Simulation summary

1. InO4P (I-4): MGGAC calculated lowest direct bandgap 4.879 eV
2. O5SSc2Sr3 (P4/mmm), +2.25% biaxial strain parallel to (001): r²SCAN (remark: without LO-TO splitting) top zone-centre optical mode 746 cm⁻¹
3. scheelite-type GeHfO4: r²SCAN length of lattice vector a 4.854 Å, c-axis lattice parameter 10.52 Å, density 8.443 g cm⁻³, average nearest-neighbour interatomic distance 1.831 Å, shortest Ge–X distance (X in the first shell) 1.771 Å, longest Ge–X distance (X = first-shell neighbor) 1.771 Å; vs experiment: a = 4.862, c = 10.497 Å
4. SeTl2 (P-3m1), in the unit cell of In2Se: r²SCAN (remark: doubtful) mean Fermi velocity ⟨vF⟩ 8.225 10⁵ m/s
5. hexagonal La2O3 (P-3m1), +1.2% shear strain between [0001] and [11-20]: r²SCAN average nearest-neighbour interatomic distance 2.431 Å, shortest La–X distance (X in the first shell) 2.363 Å, longest La–X distance (X = first-shell neighbor) 2.744 Å
6. Ag2BaF8Ti (P2/m): r²SCAN+rVV10 ΔEf -2.97 eV atom⁻¹
7. Al2Ga2P3Sb (Cm): r²SCAN ΔEf -0.48 eV atom⁻¹
8. hcp Ru, uniaxial strain ∥ [0001]: -1.5%: r²SCAN (remark: without LO-TO splitting) top zone-centre optical mode 279 cm⁻¹
9. K2NaLiS2 (P-4m2): r²SCAN average lattice thermal conductivity at room temperature 1.418 W/(m K), phonon thermal conductivity κph in the plane normal to c at room temperature 1.445 W/(m K), κL,c(300 K) 1.365 W/(m K), isotropic average of the lattice thermal conductivity tensor at room temperature in the absence of isotopic disorder 1.421 W/(m K)
10. InLaPd2 (R-3m): GGA-PBEsol ΔEf -0.76 eV atom⁻¹
11. CaCdSe2 (R-3m): GGA-PBEsol lowest optical-branch frequency at the BZ center (negative for an imaginary mode) 87.99 cm⁻¹, average ε∞ 7.698, average lattice thermal conductivity at room temperature 1.776 W/(m K), phonon thermal conductivity κph in the plane normal to c at room temperature 1.736 W/(m K), κL,c(300 K) 1.857 W/(m K), isotropic average of the lattice thermal conductivity tensor at room temperature in the absence of isotopic disorder 1.790 W/(m K)
12. CuO5Sr3Zn (Imm2): vdW-DF2 (remark: doubtful: the cell and its end members may not have kept one structure) energy relative to the composition-weighted average of Sr3Cu2O5 and Sr3Zn2O5 in their Immm forms -8.709 meV atom⁻¹
13. Pt5Zn (Cmmm): r²SCAN (remark: without LO-TO splitting) top zone-centre optical mode 191 cm⁻¹
14. Al2GaN4Y (Pmm2): HSE calculated lowest direct bandgap 3.636 eV
15. ordered Sn0.125Si0.875 (P3m1): GGA-PBEsol lowest optical-branch frequency at the BZ center (negative for an imaginary mode) 56.19 cm⁻¹, average lattice thermal conductivity at room temperature 34.13 W/(m K), phonon thermal conductivity κph in the plane normal to c at room temperature 44.35 W/(m K), isotropic average of the lattice thermal conductivity tensor at room temperature in the absence of isotopic disorder 36.42 W/(m K)
16. Bi2OSe2 (Cmc21): GGA-PBEsol harmonic mean of the directional hole effective masses 0.623 mₑ, G_Hill 21.33 GPa, VRH Young's modulus 55.35 GPa, Poisson's ratio (Voigt–Reuss–Hill average) 0.297, longitudinal acoustic velocity (polycrystalline average) 3.001 km/s, transverse sound velocity vt of the polycrystalline aggregate 1.612 km/s